DFT results

As measured, unstrained Ag3PS4 (Pmn21) has a volume of 21.32 Å³/atom (diffraction). r2SCAN meta-GGA gives Ag$_3$PS$_4$ (space group I$\bar{4}$2m) (under biaxial strain of -2% in the (001) plane) a volume of 21.4 Å3/atom.